In3Cu12Fe (P4/mmm, #123), constrained to the FePt12In3 lattice / r²SCAN / average DOS within approximately ±0.4 eV of the Fermi level 0.419 states/eV per atom / spin polarization near EF -22.67 % / maximum local spin moment 3.183 μ_B
CeRbS2 (R-3m, #166), +2.25% [11-20]/[0001] shear strain / GGA-PBEsol / magnetic moment per atom 0.25 μB per atom
PbBi2SrO6 (R3, #146), constrained to the SrBi2TiO6 lattice / GGA-PBEsol / strong-absorption onset (α = 10 μm⁻¹) 2.097 eV / reflectivity at 589 nm 27.15 % / refractive index n (λ = 589 nm) 3.090 / optical constant k at λ = 589 nm 0.488 / refractive index n (λ = 193 nm) 1.888 / optical constant k at λ = 193 nm 1.540
Ni2UGe2 (I4/mmm, #139) / r²SCAN (remark: not the ground state) / magnetic moment per atom 0.66 μB per atom
Mo3Ru3AgAl (Pmm2), +4.5% shear strain between [010] and [001] / SOGGA / average DOS within approximately ±0.2 eV of the Fermi level 0.947 states/eV per atom / energy relative to the unstrained structure 5.047 meV per atom / shear stress τ 2.442 GPa
CdCuAgSiS4 (I-4, #82) / BLYP / calculated VBM–CBM gap 0.77 eV
ZnCd7SeTe7 (R3m, #160) / GGA-PBEsol / electron effective mass 0.05 m_0
ScSb3Se6 (R-3m, #166), R3m ordered phase, 0% dissimilar pairs / r2SCAN+rVV10 / ΔEf -0.68 eV/atom
AgV2O6 (P-1, #2), at 4 GPa / PET-OMat-S (machine-learned potential) / V/N 11.7 Å3/atom
ZrTe (P-6m2, #187), uniaxial [11-20] strain of -1.2% / GGA-PBEsol / calculated VBM–CBM gap 0.00 eV
TiTe2 (Pa-3) / r2SCAN+D3(BJ) / bulk modulus B 59 GPa [experiment: TiTe2 (1T, CdI2-type trigonal, P-3m1): bulk modulus 28.6 GPa (powder, high-pressure synchrotron XRD)]
CrMn2GeS6 (R3, #146), uniaxial [0001] strain of +1.5% / PBEsol+DMFT / long-time d-shell moment in the paramagnet (maximum over sites) 2.905 μ_B / largest instantaneous d-shell magnetic moment 3.191 μ_B